DFT results

## monoclinic BST 50/50 (BaSrTi2O6) (space group Pm)
HSE06 results
computed largest E_g near the Fermi energy: 3.361 eV
computed occupied-unoccupied gap: 3.361 eV
measured: BaSrTi2O6 (alloy, Pm-3m): band gap 3.46 eV (film, optical absorption edge)